[r2SCAN] cubic Laves phase YRh₂: mass per unit volume = 9.28 g/cc, formation energy ΔEcp relative to the most competing phases = -84 meV per atom, energy of cohesion = 5.77 eV/atom, N(EF) = 0.48 per eV per atom
[the Wannier-Mott model (on r2SCAN's masses and permittivity)] BaCdS₂ in No. 62 (remark: by the Wannier-Mott model): calculated Eb of the optical-gap exciton = 0.11 eV
[PBEsol] Ti₆PdSb₂ in No. 189: total magnetic moment per atom = 0.0 Bohr magnetons per atom
[r2SCAN] PbBiO₂I in No. 12: calculated E_gap = 2.4 eV [lab value: PbBiO2I (alloy, I4/mmm): band gap = 2.2 eV (absorption edge in diffuse reflectance at ambient pressure)]